DFT results

Q: What does DFT-r2SCAN give for LaSb2O4Cl (P4/mmm, No. 123)?
A: The volume is 16.6 Å³/atom.

Task: estimate the DFT-PBEsol result for Zr4NiCu (I422, No. 97).
Answer: volume 18.0 Å³/atom

Task: estimate the SOGGA11 result for Cu2ZrAs2 (P-3m1).
Answer: volume 17.9 Å³/atom

Q: What does DFT (LDA) give for MgCdSSe (R3m, No. 160)?
A: The volume is 24.4 Å³/atom.

Q: What does AM05+U give for MgZn5O6 (P-3m1, No. 164)?
A: The volume is 9.2 Å³/atom.

Q: What does PET-MAD-S 1.6 (machine-learned potential) give for Mg3CdSSeTe2 (Cm, No. 8) (under 2 GPa)?
A: The volume is 28.1 Å³/atom.

Task: estimate the HSE06+D3 result for LuAlBr2Cl4 (P1, No. 1).
Answer: volume 28.2 Å³/atom

Task: estimate the SevenNet-0 (machine-learned potential) result for Cs2K2ZnSb2 (R-3m).
Answer: volume 50.3 Å³/atom

Task: estimate the CHGNet 0.3.0 (machine-learned potential) result for B2 RhAl (Pm-3m) (-2% biaxial strain in the (110) plane).
Answer: volume 13.3 Å³/atom

Q: What does MACE-MPA-0 (machine-learned potential) give for Nb5CN4 (P-6m2, No. 187)?
A: The volume is 11.1 Å³/atom.

Task: estimate the PET-MAD-S 1.6+D3(BJ) (machine-learned potential) result for P2Se (P2_1/m, No. 11).
Answer: volume 20.9 Å³/atom

Task: estimate the DFT-HSE06 result for CuAl2-type CuIn2 (I4/mcm, No. 140).
Answer: volume 19.9 Å³/atom

Q: What does DFT (LDA) give for Rb3ScBr6 (R-3, No. 148)?
A: The volume is 34.8 Å³/atom.

Q: What does DFT-PBEsol give for Cd4SnS5 (I4/mmm, No. 139)?
A: The volume is 20.4 Å³/atom.

Q: What does DFT (LDA) give for ZnAl2GeN4 (Pm, No. 6)?
A: The volume is 10.7 Å³/atom.

Q: What does DFT-PBEsol give for Cu2SnGaP4 (I-4)?
A: The volume is 19.5 Å³/atom.

Task: estimate the rigid-ion Morse (force field) result for MgZn3Ge2O8 (R-3m).
Answer: volume 10.1 Å³/atom

Task: estimate the r2SCAN+SOC result for BaLuPd2Ga2 (P-3m1, No. 164).
Answer: volume 22.9 Å³/atom

Task: estimate the SCAN+rVV10 result for GaAl3AsP3 (P3m1, No. 156).
Answer: volume 20.9 Å³/atom

Q: What does N12 give for CuGaI4 (I-4) (remark: doubtful: it relaxed to a cell whose proportions differ from the given one's by over 8%)?
A: The volume is 41.0 Å³/atom.
As measured, it has a volume of 35.91 Å³/atom (diffraction).

Task: estimate the PET-OMAD-S+D3(BJ) (machine-learned potential) result for BiAs3S6 (Pmc2_1, No. 26).
Answer: volume 20.3 Å³/atom

Task: estimate the DFT-PBEsol result for Ca2Ru (Fm-3m, No. 225).
Answer: volume 25.9 Å³/atom

Task: estimate the DFT-r2SCAN result for TiSi2C3 (P3m1, No. 156) (under 10 GPa).
Answer: volume 10.7 Å³/atom

Task: estimate the DFT-r2SCAN result for Ba3S2Se (P-3m1, No. 164).
Answer: volume 34.3 Å³/atom

Task: estimate the DFT-PBEsol result for Zn4SSe3 (P3m1).
Answer: volume 21.6 Å³/atom

Task: estimate the SOGGA11 result for Mo2Pb3Sb (Fmm2, No. 42).
Answer: volume 22.4 Å³/atom

Q: What does DFT-r2SCAN give for PbCd2SeTe2 (Cm, No. 8)?
A: The volume is 36.4 Å³/atom.

Q: What does r2SCAN+D3(BJ) give for Ag2GaBS4 (I-4, No. 82)?
A: The volume is 18.5 Å³/atom.

Q: What does DFT-PBEsol give for Zr2AuP (Amm2, No. 38)?
A: The volume is 18.4 Å³/atom.

Q: What does DFT-PBEsol give for Ag2SiS3 (Cc, No. 9)?
A: The volume is 20.4 Å³/atom.

Task: estimate the DFT (LDA) result for CaAl2Se4 (I422, No. 97).
Answer: volume 23.5 Å³/atom

Q: What does DFT-HSE06 give for InGa2P2Sb (Cm)?
A: The volume is 24.9 Å³/atom.